First-principles data

Task: estimate the DFT (PBE) result for AlB2-type ScB2 [P6/mmm, #191] (-0.8% biaxial strain in the (10-10) plane).
Answer: DOS near EF (about ±0.2 eV) 0.306 states/eV per atom, mean Fermi velocity ⟨vF⟩ 5.993 10⁵ m/s, E_strained − E_unstrained 1.936 meV atom⁻¹ and mean in-plane stress σ∥ (positive = tensile) -4.025 GPa

Q: What does DFT-LDA give for Cu [Fm-3m, #225]?
A: The DOS near EF (about ±0.2 eV) is 0.297 states/eV per atom and the mean Fermi velocity ⟨vF⟩ is 10.97 10⁵ m/s.

Task: estimate the DFT (PBE) result for WVN [P4/nmm, #129].
Answer: DOS near EF (about ±0.2 eV) 0.433 states/eV per atom

Task: estimate the RPBE+SOC result for MgAl [Fd-3m, #227].
Answer: DOS near EF (about ±0.2 eV) 0.424 states/eV per atom and mean Fermi velocity ⟨vF⟩ 9.827 10⁵ m/s

Task: estimate the DFT (PBEsol) result for hexagonal MoP (at 2 GPa).
Answer: DOS near EF (about ±0.2 eV) 0.377 states/eV per atom, mean Fermi velocity ⟨vF⟩ 6.381 10⁵ m/s, orientationally averaged unscreened plasma frequency 5.599 eV, bare in-plane plasma frequency ωp,ab 5.297 eV, c-axis unscreened plasma energy 6.158 eV and direction-averaged ρλ 11.00 10⁻¹⁶ Ω m²

Task: estimate the DFT (PBEsol) result for rock-salt NbC [Fm-3m].
Answer: DOS near EF (about ±0.2 eV) 0.361 states/eV per atom, mean Fermi velocity ⟨vF⟩ 8.204 10⁵ m/s, Voigt–Reuss–Hill shear modulus 213.7 GPa, Hill-averaged Young's modulus 524.9 GPa, C11 718.8 GPa and C12 123.3 GPa
In the lab, NbC (Fm-3m) shows a shear modulus of 198 GPa (room-temperature experiment of Brown et al. 1966), a Young's modulus of 580 GPa, a C11 of 620 GPa (rock salt, single crystal) and a C12 of 200 GPa (rock salt, single crystal).

Q: What does r2SCAN meta-GGA give for ε-Ti2N [P42/mnm, #136] (+3.6% biaxial strain in the (001) plane)?
A: The DOS near EF (about ±0.2 eV) is 0.469 states/eV per atom, the E_strained − E_unstrained is 43.33 meV atom⁻¹ and the mean in-plane stress σ∥ (positive = tensile) is 14.53 GPa.

Task: estimate the r2SCAN+SOC result for TaMoN2 [P63/mmc, #194].
Answer: DOS near EF (about ±0.2 eV) 0.249 states/eV per atom

Task: estimate the PW91 result for fcc Ca [Fm-3m, #225] (+4.5% shear strain between [001] and [110]).
Answer: DOS near EF (about ±0.2 eV) 1.231 states/eV per atom, orientationally averaged unscreened plasma frequency 3.974 eV, direction-averaged ρλ 13.69 10⁻¹⁶ Ω m², E_strained − E_unstrained 3.707 meV atom⁻¹ and τ_shear 0.675 GPa

Q: What does DFT (PBE) give for rock-salt LaTe [Fm-3m] (-4.5% biaxial strain in the (111) plane)?
A: The DOS near EF (about ±0.2 eV) is 0.524 states/eV per atom, the mean Fermi velocity ⟨vF⟩ is 7.998 10⁵ m/s and the mean in-plane stress σ∥ (positive = tensile) is -1.793 GPa.

Q: What does DFT (PBE) give for hexagonal close-packed Zr (+2.4% uniaxial strain along [11-20], other dimensions held)?
A: The DOS near EF (about ±0.2 eV) is 1.022 states/eV per atom.

Q: What does DFT (PBEsol) give for LaAgSb2 [P4/nmm] (remark: doubtful)?
A: The DOS near EF (about ±0.2 eV) is 0.268 states/eV per atom.